1. L21 Ru$_{2}$VGe: AM05 atomic volume 13 A^3/atom
2. kyawthuite (BiSbO4) [C2/c]: revPBE+D3 computed E$_{g}$^dir 2.82 eV
3. stibnite Sb$_{2}$S$_{3}$: PBE+D3 (remark: of the electrons alone, at long wavelengths) refractive index (RI) 3.85, linear birefringence 0.855; vs experiment: refractive index 4.49 (stibnite, at 589.3 nm, lower of two directional values), size of the birefringence 0.37 (stibnite, single crystal, at 431 nm, difference of two measured principal indices)
4. Zn$_{4}$Si$_{2}$O$_{7}$(OH)$_{2}$·H$_{2}$O [Imm2, #44]: BLYP single-crystal elastic constant C33 115 GPa, single-crystal elastic constant C44 18.3 GPa, single-crystal elastic constant C66 24.6 GPa
5. EuMg2Sb2 [P-3m1]: BLYP Eu spin magnetic moment m$_{s}$ 6.91 μ_B
6. Rh2VSn [I4/mmm]: revPBE+D3 V spin magnetic moment m$_{s}$ 1.06 μ_B
7. cubic KTaO$_{3}$: DFT (PBE) (remark: the highest polar mode's) ω$_{TO}$(Γ) 503 1/cm
8. NbSbO4 [Pna21]: HSEsol heat of formation -2.2 eV atom⁻¹
9. Cu1 P2 [P2$_{1}$/c, #14]: SCAN atomic volume 16 A^3/atom; vs experiment: volume 16.14 Å³/atom (diffraction)
10. C1 Re2 [P6$_{3}$/mmc, #194]: PBE+D3 isotropic modulus of rigidity 280 GPa, E$_{iso}$ 688 GPa, aggregate Poisson's ratio 0.227, single-crystal elastic constant C11 760 GPa, single-crystal elastic constant C12 233 GPa, single-crystal elastic constant C13 209 GPa
11. alpha-MgH$_{2}$ [P4$_{2}$/mnm, #136]: PET-OMat (a learned potential that was trained on PBE), at its own relaxed structure and not DFT's atomic volume 10 A^3/atom; vs experiment: volume 10.27 Å³/atom (diffraction)
12. Tb$_{3}$Fe$_{5}$O$_{12}$ garnet: vdW-DF-cx (remark: 4f moments left out) Fe spin magnetic moment m$_{s}$ 3.49 μ_B
13. rock-salt SnTe [Fm-3m, #225]: LAK lattice parameter along the a axis 6.537 Å; vs experiment: a = 6.316 Å (powder XRD at room temperature)
14. Hg3 Se4 Tl2 [C2/c, #15]: rVV10 heat of formation -0.2 eV atom⁻¹
15. tetragonal LaOCl, geometry: r2SCAN: r2SCANh computed E$_{g}$^dir 5.47 eV
16. Cl5 Pb2 Rb1 [P2$_{1}$/c, #14]: HSEsol lattice parameter along the a axis 8.911 Å, b-axis length 7.943 Å, c 12.496 Å, crystallographic angle β 90.14 degrees
17. ZnMn2O4 [I41/amd]: r2SCAN+D3 (remark: the highest polar mode's) ω$_{TO}$(Γ) 618 1/cm
18. tetragonal CeC$_{2}$: DFT (r2SCAN) atomic volume 15 A^3/atom; vs experiment: volume 16.21 Å³/atom (diffraction)
19. Cs1 Dy1 Te3 Zn1 [Cmcm, #63]: HSE06+D3 (remark: 4f levels left out) computed E$_{gap}$ 1.9 eV; vs experiment: band gap 2.12 eV (approximate value)
20. Cr2O3 [R-3c], on the r2SCAN+U structure: HISS computed E$_{g}$^dir 5.82 eV; vs experiment: Cr2O3 (corundum, R-3c): smallest direct gap 3.2 eV (film, 300 K, UV-Vis-IR absorption)
21. Dy1 O4 V1 [I4$_{1}$/amd, #141]: HSE06+D3 heat of formation -3.1 eV atom⁻¹
22. Au1 La1 Sb2 [P4/nmm, #129]: r2SCANh atomic volume 26 A^3/atom; vs experiment: volume 25.66 Å³/atom (diffraction)
23. L12 PtCu$_{3}$: r2SCAN+D3 heat of formation -0.2 eV atom⁻¹; vs experiment: formation enthalpy -43.19 kJ/mol (powder, direct synthesis calorimetry)
24. Ba2 Ga1 Te5 Y1 [Cmc2$_{1}$, #36], r2SCAN+rVV10 optimized structure: an optimally tuned hybrid with spin-orbit coupling computed E$_{g}$^dir 1.29 eV; vs experiment: band gap 1.08 eV (powder, diffuse reflectance)
25. helvine (Be$_{3}$Mn$_{4}$Si$_{3}$O$_{12}$S): HSEsol single-crystal elastic constant C33 178 GPa, single-crystal elastic constant C44 56.0 GPa, single-crystal elastic constant C66 56.0 GPa
26. cubic AlAs: optB88-vdW single-crystal elastic constant C33 106 GPa, single-crystal elastic constant C44 53.8 GPa, single-crystal elastic constant C66 53.8 GPa; vs experiment: C44 59.4 GPa (cubic, 298 K)
27. ceria (CeO$_{2}$): LAK ω$_{TO}$(Γ) 243 1/cm; vs experiment: zone-centre TO phonon 274 cm⁻¹ (F1u mode)
28. rock-salt NaF: B3LYP isotropic modulus of rigidity 32.7 GPa, E$_{iso}$ 80.5 GPa, aggregate Poisson's ratio 0.230, single-crystal elastic constant C11 101 GPa, single-crystal elastic constant C12 23.9 GPa, single-crystal elastic constant C13 23.9 GPa; vs experiment: shear modulus 31 GPa (rocksalt), Young's modulus 76 GPa, Poisson's ratio 0.236 (isotropic average of measured elastic constants), C11 97 GPa (NaCl type, single crystal, 300 K), C12 24.4 GPa (rock-salt)
29. Mn5Si3-type Zr$_{5}$Si$_{3}$: r2SCAN+rVV10 longitudinal sound speed 6.61 km s⁻¹, shear wave velocity 3.92 km s⁻¹, characteristic Debye temperature Θ 483 K; vs experiment: Debye temperature 434 K (calorimetric, low-temperature specific heat)
30. D03 Mn$_{3}$Si: PBE+D3 heat of formation -0.4 eV atom⁻¹; vs experiment: formation enthalpy -110.5 kJ/mol (cubic, 298 K)
31. CaB6 [Pm-3m]: DFT (PBE) heat of formation -0.4 eV atom⁻¹; vs experiment: formation enthalpy -28.6 kcal/mol (298 K)
32. kesterite CZGS [I-4]: optB86b-vdW computed E$_{gap}$ 0.6 eV; vs experiment: band gap 2.11 eV (10 K, optical transmission)